| Formula | Symmetry | Method | Shear modulus [GPa] | Young's modulus [GPa] | experiment |
|---|---|---|---|---|---|
| tetragonal W7TiC | No. 123 | DFT-r2SCAN | 142 | 369 | - |
| monoclinic Zr3HfMgY2Li2N8 | No. 8 | DFT-r2SCAN | 141 | 337 | - |
| rhombohedral CuCmO2 | No. 166 | r2SCAN+U | 28 | 77 | - |
| cubic Ga2Pd6La3 | No. 229 | DFT-r2SCAN | 38 | 98 | - |
| monoclinic MoNb2O8 | No. 4 | r2SCAN+rVV10 | 63 | 155 | - |
| monoclinic TiCrO3 | No. 9 | r2SCAN+U | 93 | 244 | - |
| monoclinic CoNiO2 | No. 11 | DFT-r2SCAN | 89 | 231 | - |
| tetragonal thorium oxide telluride | No. 129 | r2SCAN+rVV10 | 55 | 135 | - |
| Zr6ON4H2 | R-3m | DFT-r2SCAN | 113 | 290 | - |
| wurtzite cadmium(II) selenide | No. 186 | DFT-r2SCAN | 15 | 41 | shear modulus 15.29 GPa (polycrystal, 295 K, from pulse-echo speeds of sound), Young's modulus 50 GPa |
| orthorhombic UKS3 | No. 63 | DFT-r2SCAN | 20 | 51 | - |
| tetragonal HgNa2GeS4 | No. 121 | DFT-r2SCAN | 8 | 21 | - |
| CdGaSbS | Pmn21 | r2SCAN+rVV10 | 25 | 65 | - |
| tetragonal TiOSe | No. 87 | r2SCAN+rVV10 | 40 | 105 | - |
| ScTi4C4O | P42/m | DFT-r2SCAN | 179 | 428 | - |
| Y3ThN4 | Pm-3m | DFT-r2SCAN | 114 | 280 | - |
| Lu2Au3Al5 | Cmc21 | DFT-r2SCAN | 57 | 146 | - |
| orthorhombic HgRb2Ge | No. 63 | DFT-r2SCAN | 7 | 18 | - |
| orthorhombic vanadium(IV) fluoride | No. 53 | r2SCAN+U+rVV10 | 22 | 53 | - |
| Rb2Pd | Fm-3m | DFT-r2SCAN | 5 | 13 | - |
| hexagonal Au3GdO6 | No. 186 | DFT-r2SCAN | 26 | 70 | - |
| Fe2P-type dimanganese phosphide | No. 189 | DFT-r2SCAN | 87 | 207 | - |
| monoclinic W2FeSrBa4O12 | No. 10 | r2SCAN+U | 49 | 130 | - |
| trigonal Mo2V | No. 164 | DFT-r2SCAN | 100 | 265 | - |
| Be5Se4S | R3m | r2SCAN+rVV10 | 59 | 144 | - |
| trigonal Bi3Ni2Zr2K | No. 164 | DFT-r2SCAN | 15 | 41 | - |
| LiPd2Ga | P63/mmc | DFT-r2SCAN | 26 | 70 | - |
| Sc6Si10O29 | C2 | DFT-r2SCAN | 69 | 177 | - |
| tetragonal Mn3MgLi2GeAs2 | No. 129 | DFT-r2SCAN | 35 | 86 | - |
| tetragonal FeBaSi4O10 | No. 130 | r2SCAN+U | 28 | 77 | - |
| hexagonal InMg2SbTe2 | No. 186 | r2SCAN+rVV10 | 16 | 42 | - |
| trigonal Hf3TeSe5 | No. 157 | r2SCAN+D4 | 20 | 49 | - |